When Be4PoTe3 (P-43m) is calculated with HSE06 hybrid DFT, the theoretical band gap is 2.22 eV.
When Cu2CdSiTeSe3 (Cm) is calculated with HSE06 hybrid DFT, the theoretical band gap is 1.42 eV.
When Ga4Al4P6S3 (Cmc21) is calculated with r2SCANh, the theoretical band gap is 2.89 eV.
When 15R-ZnS is calculated with r2SCANh, the theoretical band gap is 3.43 eV. Measurements on ZnS (sphalerite, F-43m) find a band gap of 3.54 eV (298 K).
We ran r2SCAN meta-GGA on Cs2TlIBr2 (P-3m1) and found that its theoretical band gap is 3.62 eV.
When Cu4TiSe4 (P-43m) is calculated with HSE06 hybrid DFT, the theoretical band gap is 2.17 eV. Measurements on it find a smallest direct gap of 1.35 eV (cubic, Cu-disordered, powder, UV-Vis spectrophotometry).
When ScGeSe3 (P-31m) is calculated with HSE06 hybrid DFT, the theoretical band gap is 1.66 eV.
When CaAg2(O2)Br2 (C2/m) is calculated with r2SCAN+rVV10, the theoretical band gap is 1.65 eV.